Calculated properties

[rev-vdW-DF2] ThW₂O₈ (space group P3̄m1, trigonal): volume per atom = 16.3 Å^3/atom
[r2SCAN] LiOH (space group P4/nmm): volume per atom = 8.8 Å^3/atom; vs expt.: volume = 9.08 Å³/atom (diffraction)